Calculated properties

crystal	symmetry	system	functional	remark	theoretical E_gap [eV]	lab value
zinc monosulfide	P3m1, no. 156	-2.4% biaxial strain in the (11-20) plane, other dimensions held	PBEsol	-	2.27	unstrained ZnS (phase not stated): band gap 3.6 eV (bulk)
lanthanum gallium oxide	Imma, no. 74	-	PBEsol	-	3.46	LaGaO3 (orthorhombic perovskite, Pnma): band gap 4.4 eV
Cd3MgO4	Cmmm, no. 65	-	HSE06	-	1.29	-
U2Ta	I4/mmm	-	WC	-	0.00	-
C16H10ZnN4O2	P-1, no. 2	at 6 GPa	optB88-vdW	-	2.17	-
Hg2MgZnSe4	Ama2, no. 40	-	TPSSh	-	0.87	-
Hf6SnBi2	P-62m, no. 189	-3% uniaxial strain along [0001]	PBEsol	-	0.00	-
Na2ZnSiSe4	I-4, no. 82	at 2 GPa	DD-RSH-CAM	-	3.67	-
SnH3Cl	Cmc21, no. 36	-	rVV10	-	3.87	-
SnGe3S2Te2	R-3m, no. 166	-	HSE06	-	0.37	-
Ba2BiTaO6	R-3	at 6 GPa	HSE06@PBE	-	3.51	Ba2BiTaO6 (R-3): band gap 3.2 eV (film, 40 nm, optical absorption)
Ir3GaC	Pm-3m, no. 221	-	SOGGA	-	0.00	-
Ru4CoAl5	P4/mmm, no. 123	-	rMS-RPBEl	-	0.00	-
MgPd4O8	R-3m, no. 166	+1.2% shear strain between [11-20] and [1-100]	HSE03+SOC	doubtful	0.57	-
C24H16F4I2N2	P-1	-1.2% uniaxial strain along [010]	RS-DDH	doubtful: the cells may differ in a second way, such as a distortion that only some of them made, so their differences needn't come from the stated change	5.52	-
thiourea (thiocarbamide) phase VI	-	-	r2SCAN+rVV10	-	3.68	-